1. chalcopyrite NaPN2 (I-42d), (110) surface, 7.0 Å film: HSE06+D3(BJ)-ATM electron affinity χ 1.78 eV
2. rhombohedral AgGaNBr(11-20) surface (R3m, No. 160), 8.3 Å film: DFT-r2SCAN electron affinity χ 5.46 eV
3. HfO2, slab model of the (001) surface, about 8 Å thick, with Ta for the outermost Hf: DFT-PBEsol electron affinity χ 3.20 eV
4. orthorhombic YSc4N5(010) surface (Immm, No. 71), 9.2 Å film: BLYP electron affinity χ 2.66 eV
5. ordered Sn0.5Ge0.5SSe, two-dimensional (2D) nanosheet: DFT-PBEsol (remark: doubtful) electron affinity χ 5.71 eV
6. orthorhombic ordered W0.5Mo0.5Se2 (Pmmn, No. 59), two-dimensional (2D) nanosheet, 1 layer: HSE06@PBE electron affinity χ 3.28 eV
7. rhombohedral ordered AlP0.5As0.5(11-20) surface (R3m, No. 160), 7.9 Å film: SCAN electron affinity χ 4.26 eV
8. 3C-SiC(110) surface, 9.3 Å film, hydrogen-capped: DFT-PBEsol electron affinity χ 3.16 eV
9. rhombohedral ordered ZnS0.25Se0.75(11-20) surface (R3m, No. 160), 5.9 Å film: DFT-PBEsol electron affinity χ 3.72 eV
10. alpha-quartz GeO2(0001) surface, 11.5 Å film: PBE+D3(BJ) electron affinity χ 5.04 eV
11. LaSiGeTaO8 (I-4m2), (100) surface, 6.9 Å film: HSE06@PBE electron affinity χ 3.42 eV
12. γ-InSe (R3m), sheet, 1 layer: DFT (LDA) electron affinity χ 4.77 eV; vs measured: InSe (layered, R3m): electron affinity 4.45 eV (few layers)